Simulation summary

PdS$_{2}$ [Pbca, #61]
functional: optB88-vdW
remark: doubtful: it includes the strain energy of another functional's geometry
formation energy per atom: -0.40 eV/atom
measured: formation enthalpy = -81 kJ/mol (298 K, thermochemical tables)

La2CdSnO6 [P4/mmm]
functional: PBEsol
formation energy per atom: -2.17 eV/atom

ordered Si$_{0.5}$Ge$_{0.5}$ [Pnma, #62]
functional: GFN1-xTB (tight binding)
volume per atom: 23.1 A^3/atom

ordered Cd$_{0.5}$Zn$_{0.5}$Se$_{0.5}$Te$_{0.5}$ [P3m1, #156]
functional: HSE06
calculated smallest direct gap: 1.555 eV

MnRuCo$_{2}$Pt$_{2}$Ni$_{2}$ [P4/mmm, #123]
functional: r2SCAN
volume per atom: 12.8 A^3/atom

CoNiSi$_{2}$ [Pmc2$_{1}$, #26]
functional: SevenNet-0 (machine-learned potential)
volume per atom: 12.0 A^3/atom

HfWO$_{4}$ [P4/mmm, #123]
functional: PW91
density of states N(E) averaged over approximately E$_{F}$ ± 0.2 eV: 0.767 states/eV per atom

rutile GeO$_{2}$ [P4$_{2}$/mnm, #136]
functional: MACE-MPA-0+D3(BJ) (machine-learned potential)
Hill shear modulus: 134.2 GPa
aggregate Young's modulus Y (VRH): 333.3 GPa
C11: 293.5 GPa
C12: 159.1 GPa
C13: 147.9 GPa
C33: 478.6 GPa
measured: shear modulus = 150 GPa (tetragonal, isotropic average), Young's modulus = 378 GPa (tetragonal), C11 = 337.2 GPa (single crystal, ultrasonics), C12 = 188.2 GPa (single crystal, ultrasonics), C13 = 187.4 GPa (rutile structure, 298 K), C33 = 599.4 GPa (rutile structure, 298 K)

FeGaO2Br2, sheet
functional: LDA
magnetic moment: 0.00 μB per atom

PtGe [F-43m, #216], at 4 GPa
functional: PBE
density of states N(E) averaged over approximately E$_{F}$ ± 0.2 eV: 0.413 states/eV per atom
average band velocity magnitude at E$_{F}$: 9.638 10⁵ m/s

TaVCSi [R3m]
functional: PBE
ρ: 8.683 g/cm^3
mean distance to the closest neighbouring atom: 2.230 Å
cell parameter a: 3.040 Å
lattice parameter c: 19.49 Å
mean distance between the vanadium site and the 3 closest atoms: 2.032 Å

KNbO2S [P4mm]
functional: PBE
cell parameter a: 3.849 Å
lattice parameter c: 6.397 Å
ρ: 3.436 g/cm^3
mean distance to the closest neighbouring atom: 2.206 Å

NiInSn [Amm2, #38]
functional: PBE
remark: doubtful
density of states N(E) averaged over approximately E$_{F}$ ± 0.2 eV: 0.503 states/eV per atom

Sc$_{2}$S$_{2}$Se [P-3m1, #164]
functional: PBE+D3(BJ)
calculated smallest direct gap: 1.578 eV

Zn$_{3}$Al$_{2}$S$_{6}$ [R3, #146]
functional: SevenNet-l3i5 (machine-learned potential)
volume per atom: 21.3 A^3/atom

Bi$_{2}$TeI [R-3m, #166], -2.4% biaxial strain in the (0001) plane
functional: PBE+D3(BJ)
energy relative to the unstrained structure: 6.402 meV atom⁻¹
average of the two in-plane principal stresses (tension taken as positive): -1.212 GPa

MoWO$_{5}$ [Pmc2$_{1}$, #26]
functional: r2SCAN
remark: doubtful: it includes the strain energy of another functional's geometry
formation energy per atom: -2.01 eV/atom

Hf$_{3}$SnO$_{8}$ [Cmmm, #65]
functional: PBEsol
volume per atom: 10.7 A^3/atom

NiAu [R-3m, #166], -1% biaxial strain in the (0001) plane
functional: PBE
strain component in the direction normal to (0001): 0.939 %

SrSnS$_{3}$ [Pnma, #62], +3% uniaxial strain along [100]
functional: HSEsol
calculated E$_{g}$: 1.61 eV

TaMoSeTe$_{3}$, sheet, +2% uniaxial strain in its plane, at right angles to a shortest lattice vector
functional: MS2
remark: doubtful
work function Φ: 5.14 eV

Li$_{5}$TaO$_{5}$ [C2/m, #12]
functional: PBEsol
calculated E$_{g}$: 3.80 eV

ordered Hf$_{0.25}$Zr$_{0.375}$Ti$_{0.375}$N [P2/m, #10]
functional: SevenNet-l3i5 (machine-learned potential)
lowest optical phonon frequency at Γ (imaginary shown as negative): 89.44 1/cm

ordered In$_{0.5}$Ga$_{0.5}$P$_{0.5}$Sb$_{0.5}$ [Pmn2$_{1}$, #31]
functional: PBEsol
formation energy per atom: -0.13 eV/atom

Pb$_{2}$ZnSeTe$_{2}$ [P3m1, #156]
functional: r2SCAN
cell parameter a: 4.344 Å
lattice parameter c: 11.48 Å
ρ: 7.200 g/cm^3
mean distance to the closest neighbouring atom: 2.870 Å
shortest center-to-vertex distance in the Pb coordination polyhedron: 2.906 Å
longest Pb bond length in the first coordination shell: 3.653 Å

ordered Co$_{2}$Si$_{0.75}$Ge$_{0.25}$ [Pm, #6]
functional: WC
electron spin polarization in an energy window around E$_{F}$: -6.98 %
largest local spin magnetic moment μ$_{spin}$: 0.325 μ_B

BaHfNi$_{4}$Al$_{6}$ [P6/mmm, #191]
functional: revPBE
density of states N(E) averaged over approximately E$_{F}$ ± 0.4 eV: 0.588 states/eV per atom

Hf$_{2}$Si$_{2}$PI [P4mm, #99]
functional: PBE
bulk elastic modulus: 54 GPa

MnNiC$_{2}$O$_{6}$ [R-3, #148]
functional: PBEsol
remark: doubtful
electron effective mass: 5.56 m₀

SnSb [P4/mmm], +0.75% uniaxial strain along [110]
functional: WC
volume per atom: 28.9 A^3/atom
measured: unstrained SnSb (Fm-3m): volume = 28.79 Å³/atom (diffraction)

Li$_{3}$PS$_{2}$Se$_{2}$ [Fmm2, #42], -4.5% uniaxial strain along [001], other dimensions held
functional: HSE06@PBE
calculated E$_{g}$: 2.59 eV

PbZnAsI [Pmm2]
functional: PBE
density of states N(E) averaged over approximately E$_{F}$ ± 0.2 eV: 0.316 states/eV per atom
average band velocity magnitude at E$_{F}$: 3.926 10⁵ m/s